| crystal | symmetry | system | experiment | method | remark | volume per atom [Å³/atom] |
|---|---|---|---|---|---|---|
| ScAgCuAl | F-43m, #216 | - | - | rMS-RPBEl | - | 16.5 |
| SrAg2P4 | I4/mmm, #139 | - | - | GGA-PBEsol | - | 21.2 |
| anti-Ruddlesden-Popper Ca4Sb2O | - | - | volume = 25.53 Å³/atom (diffraction) | rev-vdW-DF2 | - | 25.2 |
| ordered Mg0.5Zn0.5Se | R3m, #160 | -2.4% biaxial strain in the (0001) plane | - | SevenNet-l3i5 (machine-learned potential) | - | 24.6 |
| NiCuSb2 | P-3m1, #164 | - | volume = 18.26 Å³/atom (diffraction) | GGA-PBEsol | - | 17.9 |
| chalcopyrite CGSe | I-42d, #122 | +1% biaxial strain in the (100) plane | unstrained CuGaSe2 (I-42d): volume = 21.76 Å³/atom (293 K, diffraction) | HISS | - | 22.0 |
| LiNbO3-type MgTiO3 | R3c | - | MgTiO3 (R-3): volume = 10.26 Å³/atom (diffraction) | r²SCAN | - | 10.2 |
| CaGa2Se2Te2 | Cccm, #66 | - | - | rev-vdW-DF2 | - | 28.9 |
| SnSi7 | Amm2 | - | - | GGA-PBEsol | - | 21.6 |
| Fe3CoNi | Cmcm | - | - | EAM (force field) | doubtful: it relaxed to a cell whose proportions differ from the given one's by over 8% | 11.5 |
| ZrMoCN | P-6, #174 | - | - | MACE-MPA-0 (machine-learned potential) | - | 11.9 |
| LiRuF6 | P312, #149 | - | - | HSE | - | 12.4 |
| silicon(IV) sulfide | Pnnm, #58 | - | SiS2 (I-42d): volume = 21.34 Å³/atom (diffraction) | LDA | - | 16.3 |
| ordered CsNaSe0.5Te0.5 | P4mm, #99 | - | - | LDA | - | 33.7 |
| RbCrS2 | R3m, #160 | +1% biaxial strain in the (10-10) plane | - | LDA | - | 20.2 |
| Te4AsP3Se2 | Cm, #8 | - | - | optPBE-vdW | - | 27.2 |